monoclinic Al$_2$GaN$_3$ (Pm), +0.5% uniaxial strain along [010] by PET-MAD-S 1.6 (machine-learned potential) => average volume per atom 10.8 Å^3/atom
orthorhombic Ti$_3$ZrN$_4$ (Cmmm), +3% uniaxial strain along [100] by GFN1-xTB (tight binding) => average volume per atom 9.5 Å^3/atom
trigonal Al$_4$Cu$_3$Ni$_5$ (P3m1) by DFT (PBEsol) => average volume per atom 11.6 Å^3/atom
Ga3N2P (Imm2) by DFT (PBE) => average volume per atom 14.4 Å^3/atom
orthorhombic SiO$_2$ (Pna2$_1$) by DFT (PBEsol) => average volume per atom 13.2 Å^3/atom [lab value: SiO2 (P3221): volume 12.56 Å³/atom (diffraction)]
GeBiSbTe4 (C2/m), -0.8% biaxial strain in the (001) plane by MACE-MPA-0 (machine-learned potential) => average volume per atom 31.1 Å^3/atom
orthorhombic MoW$_2$Ta$_2$ (Fmm2), -1.6% uniaxial strain along [001] by EAM (force field) => average volume per atom 16.5 Å^3/atom
monoclinic Ir$_6$MoTi$_5$ (Pm), -1.5% biaxial strain in the (010) plane by PET-OMAD-S (machine-learned potential) => average volume per atom 14.4 Å^3/atom
tetragonal Ru$_2$BaSrO$_6$ (P4/mmm), -1% biaxial strain in the (001) plane by MACE-MPA-0 (machine-learned potential) => average volume per atom 12.9 Å^3/atom
fluorite CdF$_2$ (Fm$\bar{3}$m), at 3 GPa by DFT-LDA => average volume per atom 12.1 Å^3/atom [lab value: CdF2 (Fm-3m) at ambient pressure: volume 13.03 Å³/atom (diffraction)]
monoclinic PtSnTe$_4$ (P2/m), -1% biaxial strain in the (010) plane by rev-vdW-DF2 => average volume per atom 27.5 Å^3/atom
orthorhombic Ta$_6$W (Fmmm) by DFT (PBEsol) => average volume per atom 17.4 Å^3/atom
monoclinic Mo$_3$WN$_2$ (C2/m) by DFT (PBE) => average volume per atom 12.3 Å^3/atom
TiO$_2$ (anatase), +1.2% biaxial strain in the (001) plane by DFT (PBE) => average volume per atom 11.8 Å^3/atom [lab value: unstrained TiO2 (I41/amd): volume 11.35 Å³/atom (298 K, diffraction)]
orthorhombic NbTaSe$_5$ (Pmm2) by DFT (PBE) (remark: doubtful: it relaxed to a cell whose proportions differ from the given one's by over 8%) => average volume per atom 34.4 Å^3/atom
tetragonal ZrHfN$_2$ (P4/mmm), at 9 GPa by SevenNet-0 (machine-learned potential) => average volume per atom 11.6 Å^3/atom